- As4 Cl1 Cs3 O12 Ta2 (space group P2_1/c): HSE calculated least direct gap 4.41 eV, calculated band gap with spin-orbit coupling 4.36 eV
- Sc2ZrO5 (space group Cmcm): HSE calculated least direct gap 6.36 eV, density 4.03 g/cm³, energy above competing phases 3 meV/atom
- lithium niobate-type ZnGeO3: HSE calculated least direct gap 3.68 eV, calculated band gap with spin-orbit coupling 3.68 eV
- La1 Nb1 O4 (space group C2/c): HSE calculated least direct gap 5.26 eV [measured: La1 Nb1 O4 (monoclinic fergusonite, C2/c): band gap 4.35 eV (powder, UV-vis diffuse reflectance)]
- C6H5O3N (space group P2_1): HSE calculated least direct gap 3.83 eV
- Mg6 N16 Ti9 (space group Cmcm): HSE calculated least direct gap 1.55 eV
- ordered Mg0.25Zn1.75ScTi2TaO10 (space group P2): HSE calculated least direct gap 4.24 eV
- YAP (YAlO3): HSE calculated least direct gap 7.46 eV, calculated band gap with spin-orbit coupling 7.42 eV, density 5.37 g/cm³, energy above competing phases 7 meV/atom [measured: density 5.37 g/cm³ (perovskite, single crystal)]
- Ga1 Hg2 Li1 Te4 (space group I-4): HSE calculated least direct gap 1.27 eV, calculated band gap with spin-orbit coupling 0.97 eV
- Hg1 Na6 Te3 (space group I4/mmm): HSE calculated least direct gap 1.73 eV
- As1 H1 O3 (space group P1): HSE calculated least direct gap 4.83 eV
- MoTe2O7 (space group P21/c): HSE calculated least direct gap 4.03 eV, calculated band gap with spin-orbit coupling 4.02 eV